First-principles data

* orthorhombic La2IrIn8 (Cmmm): optB88-vdW density of states within about 0.4 eV of the Fermi energy 0.422 states/eV per atom
* tetragonal ScZr2Al (P4/mmm), substitutional Hf impurity at the Zr site (Hf_Zr), 12.5% Hf: HSE06 density of states within about 0.4 eV of the Fermi energy 0.840 states/eV per atom
* tetragonal Sc4Si2N (I4/mmm): PBEsol density of states within about 0.4 eV of the Fermi energy 0.645 states/eV per atom
* monoclinic InGa3NAs3 (Pm): HSE06 density of states within about 0.4 eV of the Fermi energy 0.024 states/eV per atom
* tetragonal CaZn3Ga (I4mm), substitutional Li impurity at the Ga site (Li_Ga), 1 in 5: r²SCAN density of states within about 0.4 eV of the Fermi energy 0.406 states/eV per atom
* monoclinic Y6AsSe5 (C2/m), neutral interstitial O (O_i), 36-atom cell: vdW-DF3-opt2 density of states within about 0.4 eV of the Fermi energy 0.411 states/eV per atom
* monoclinic La3Co2Ge4 (C2/m): r²SCAN+SOC density of states within about 0.4 eV of the Fermi energy 0.596 states/eV per atom
* monoclinic Ba3Pd7In2 (C2/m), substitutional Pb impurity at the In site (Pb_In), 1 in 6: AM05 density of states within about 0.4 eV of the Fermi energy 0.422 states/eV per atom
* tetragonal BaZn3Ga (I4mm), neutral missing Ba atom (v_Ba), 25-atom cell: SOGGA density of states within about 0.4 eV of the Fermi energy 0.529 states/eV per atom
* cubic MgRhCuSn (F-43m): r²SCAN density of states within about 0.4 eV of the Fermi energy 0.391 states/eV per atom
* Y3PS2 (P-3m1), neutral S-on-P antisite, 24-atom cell: MS-B86bl density of states within about 0.4 eV of the Fermi energy 0.381 states/eV per atom
* orthorhombic Ti3CS (Cmcm), neutral missing C atom (v_C), 30-atom cell: r²SCAN+D3(BJ)-ATM density of states within about 0.4 eV of the Fermi energy 0.478 states/eV per atom
* cubic MgFe2 (Fd-3m), substitutional Pb impurity at the Mg site (Pb_Mg), 1 in 8: MS-PBEl density of states within about 0.4 eV of the Fermi energy 0.851 states/eV per atom, spin polarization around the Fermi energy -21.65 %, net magnetic moment of the simulation cell (spin only) 33.45 μ_B, largest on-site spin moment 2.181 μ_B
* Fe5Si3 (P63/mcm), Li substituting for Fe (8-fold site), 3.33% Li: BEEF-vdW density of states within about 0.4 eV of the Fermi energy 0.847 states/eV per atom, spin polarization around the Fermi energy -35.73 %, net magnetic moment of the simulation cell (spin only) 41.7 μ_B, largest on-site spin moment 1.796 μ_B
* rhombohedral Bi: MN15-L (remark: doubtful) density of states within about 0.4 eV of the Fermi energy 0.179 states/eV per atom
* rhombohedral Pt2Cu2Al (R-3m): HSEsol density of states within about 0.4 eV of the Fermi energy 0.425 states/eV per atom
* cubic Ir7In (Fm-3m): r²SCAN density of states within about 0.4 eV of the Fermi energy 0.753 states/eV per atom
* monoclinic Hf2TiSe4Te2 (C2/m), substitutional La impurity at the Hf site (La_Hf), 1 in 6: HSE06+D3(BJ) density of states within about 0.4 eV of the Fermi energy 0.172 states/eV per atom
* Pd7AgSe2 (I4/mmm): PBEsol density of states within about 0.4 eV of the Fermi energy 0.625 states/eV per atom
* A15 V3Sn (Pm-3n): PBEsol density of states within about 0.4 eV of the Fermi energy 1.371 states/eV per atom
* monoclinic Pt8Zn4SiGe3 (Cm): r²SCAN density of states within about 0.4 eV of the Fermi energy 0.276 states/eV per atom, ΔE_mix vs. P21/m Pt2ZnSi and P21/m Pt2ZnGe 2.976 meV per atom
* orthorhombic Ba5Ga2Sb (Fmmm), neutral missing Sb atom (v_Sb), 32-atom cell: r²SCAN density of states within about 0.4 eV of the Fermi energy 0.918 states/eV per atom
* cubic Fe3Ge (Pm-3m): r²SCAN+rVV10 density of states within about 0.4 eV of the Fermi energy 0.452 states/eV per atom, spin polarization around the Fermi energy -5.16 %, largest on-site spin moment 2.749 μ_B [measured: ordered moment = 2.2 μB (for Fe, magnetization and Mossbauer spectroscopy)]
* tetragonal Ba2SrMgO (P4/mmm), substitutional K impurity at the Ba site (K_Ba), 1 in 12: PBEsol density of states within about 0.4 eV of the Fermi energy 0.764 states/eV per atom